Computed values

Within SevenNet-0 (machine-learned potential), Mg3O2Se (Immm) is found to have a ΔHf of -1.9 eV atom⁻¹.

Within HSE06, Zr4AsP (Imma) is found to have a ΔHf of -1.1 eV atom⁻¹.

AuInSn (P2/m) was studied in PBEsol, where its ΔHf equals -0.1 eV atom⁻¹.

Within HSE06, BiIr2Ti2Sb (P-4m2) is found to have a ΔHf of -0.8 eV atom⁻¹.

Within r2SCAN, CrTiSe2 (P-31m) (remark: doubtful: it relaxed to a cell whose proportions differ from the given one's by over 8%) is found to have a ΔHf of -0.9 eV atom⁻¹.

Within rMS-RPBEl, Zn2Cu4La (I4/mmm) (remark: doubtful: it includes the strain energy of another functional's geometry) is found to have a ΔHf of -0.2 eV atom⁻¹.

Within SCAN, AgIn5Te8 (P-42m) (remark: doubtful: it includes the strain energy of another functional's geometry) is found to have a ΔHf of -0.4 eV atom⁻¹. Experiment gives it a formation enthalpy of -507.1 kJ/mol (powder, 298 K, solid-state EMF at 420-489 K).

Within PET-OMat-S (machine-learned potential), Sc3Si (P6_3/mmc) is found to have a ΔHf of -0.4 eV atom⁻¹.

TiIn2CaO6 (R3) was studied in r2SCAN+D3(BJ) (remark: doubtful: it includes the strain energy of another functional's geometry), where its ΔHf equals -2.6 eV atom⁻¹.

Within SOGGA, PdRaBr6 (R-3m) is found to have a ΔHf of -1.1 eV atom⁻¹.

Al3Ti4 (P6/mmm) was studied in SCAN, where its ΔHf equals -0.4 eV atom⁻¹.

Tl6Si5 (R-3c) was studied in PBEsol, where its ΔHf equals 0.5 eV atom⁻¹.

ordered AlP0.125As0.75Sb0.125 (R3m) was studied in PBEsol, where its ΔHf equals -0.4 eV atom⁻¹.

α-diarsenic tritelluride (C2/m) was studied in mBEEF (remark: doubtful: it includes the strain energy of another functional's geometry), where its ΔHf equals 0.0 eV atom⁻¹. As measured, it has a formation enthalpy of -37.7 kJ/mol, or -0.0781 eV/atom (monoclinic, 298.15 K).

Within r2SCAN, CrCu3 (Fm-3m) (remark: not the ground state) is found to have a ΔHf of 0.2 eV atom⁻¹.

Within r2SCAN, Sc4PAsBiSb (P2/m) is found to have a ΔHf of -1.3 eV atom⁻¹.